Simulation summary

## eta-MgZn2 (P63/mmc), scandium atom occupying a magnesium lattice site, on 1 of 12 sublattice sites
GGA-PBEsol results
remark: doubtful
energy of substitution: -1.05 eV

## Ag4Br3Cl (P-43m)
r2SCAN+D3(BJ) results
highest Γ-point phonon frequency of the simulation cell: 186.5 cm⁻¹
mixing energy relative to AgBr and AgCl in the F-43m structure: 0.706 meV per atom

## B1 KF(001), 8.1-Å-thick slab
GGA-PBE results
E_vac − E_VBM: 5.97 eV
observed: KF (Fm-3m): ionisation energy = 10.44 eV (photoelectric threshold)

## Zr2Al (I4/mcm)
LDA results
remark: doubtful: it includes the strain energy of another functional's geometry
E_f: -0.30 eV/atom

## TiWAl6 (C2/m), neutral hydrogen at an interstitial site, vs. pure elements, 24 atoms/cell
revPBE results
remark: doubtful: it includes the strain energy of another functional's geometry
defect formation energy: 0.76 eV

## L11 CuNi (R-3m)
GGA-PBEsol results
unit-cell edge length a: 2.477 Å
lattice constant c: 12.23 Å
ρ_calc: 9.372 g/cm3
average distance from each atom to its closest neighbor: 2.477 Å
shortest interatomic distance: 2.477 Å

## FeCo2 (P-3m1), (0001) surface, 12.3 Å film
GGA-PBE results
surface energy γ: 2.25 J m-2

## InGaSe2 (R3m), isolated sheet, 2L
LDA results
remark: doubtful
electron affinity (EA): 4.81 eV

## Ta2MoWO11 (R3m)
PBE+D3(BJ) results
bulk modulus: 50 GPa

## Ta2TiGe2Si4(001) (C222), 13.4-Å-thick slab
GGA-PBE results
surface energy γ: 2.41 J m-2

## InGa3Al2Sb6 (P3m1), neutral gallium vacancy (site 2 of 3), calculated in a cell of 36 atoms
GGA-PBEsol results
remark: doubtful: the moment doesn't fit the electron count, so bands are partly filled on this k-mesh
calculated E_LUMO − E_HOMO: 0.000 eV

## TaMo3S8 (P-6m2)
rev-vdW-DF2 results
E_f: -1.07 eV/atom

## Al2In2AsSb3 (Cmm2)
PBE+D3(BJ) results
volume: 30.2 Å³/atom

## Ti2IrNiGe2(100) (Pmn21), 3.9-Å-thick slab
r²SCAN results
surface energy γ: 1.94 J m-2

## Ti5C2N3(100) (C2/m), 4.4-Å-thick slab
GGA-PBEsol results
density of states within about 0.2 eV of the Fermi energy: 0.754 states/eV per atom

## Sb3Ga3P2As4 (Cm)
rev-vdW-DF2 results
volume: 24.3 Å³/atom

## orthorhombic GeS, isolated sheet, layer count 1
r²SCAN results
calculated direct gap Eg,dir: 2.049 eV
observed: bulk GeS (Pnma): smallest direct gap = 1.7 eV (single crystal, 20 K, photoreflectance)

## rutile GeO2(101), 4.8-Å-thick slab
HSE06@PBE results
E_vac − E_VBM: 10.30 eV

## Zr4Al2SbP (Pm)
r²SCAN results
density of states within about 0.4 eV of the Fermi energy: 0.360 states/eV per atom

## YSc4Ga2N7 (Cm)
SevenNet-0 (machine-learned potential) results
volume: 11.6 Å³/atom

## orthorhombic Sb2Se3 (Pnma), isolated sheet, layer count 1
HSE06@PBE results
electron affinity (EA): 4.35 eV
observed: Sb2Se3 (Pnma): electron affinity = 4.15 eV

## Pb2ZrTiO6 (Pm), neutral interstitial titanium, calculated in a cell of 30 atoms
GGA-PBE results
remark: doubtful: the moment doesn't fit the electron count, so bands are partly filled on this k-mesh
M_tot per cell: 1.5 μ_B
largest atomic spin magnetic moment: 0.406 μ_B

## In2GaAlO6 (P-6m2), neutral Ga-on-In antisite, 30-atom cell, from the pure elements
GGA-PBE results
defect formation energy: -0.36 eV

## GaAlAsSb(11-20) (R3m), 12.6-Å-thick slab
rSCAN results
E_vac − E_VBM: 5.09 eV

## Ba2TiSnO6 (Amm2), neutral oxygen vacancy (next to 1 Ti), vs. pure elements, 30 atoms/cell
MACE-MPA-0 (machine-learned potential) results
defect formation energy: 4.13 eV

## Ag4I3Br (Pm-3m)
vdW-DF2 results
polycrystalline shear wave velocity: 1.321 km s⁻¹
Debye temperature derived from elastic moduli: 139.8 K

## delafossite AgInO2(11-20), 4.9-Å-thick slab
GGA-PBEsol results
E_vac − E_VBM: 5.15 eV

## Pb2SSe (P4/mmm), (110) surface, 12.0 Å film
HSE06@PBE results
electron affinity (EA): 3.07 eV

## InLiO (P4/mmm)
GGA-PBEsol results
density of states within about 0.4 eV of the Fermi energy: 0.164 states/eV per atom

## Pt4O4SeS3 (P3m1)
r2SCAN+rVV10 results
volume: 14.4 Å³/atom

## YScAlN3(11-20) (P3m1), 6.3-Å-thick slab
GGA-PBEsol results
remark: doubtful: it includes the strain energy of another functional's geometry
surface energy γ: 2.13 J m-2

## InGa2As3(11-20) (P3m1), 6.3-Å-thick slab
vdW-DF-cx results
electron affinity (EA): 4.52 eV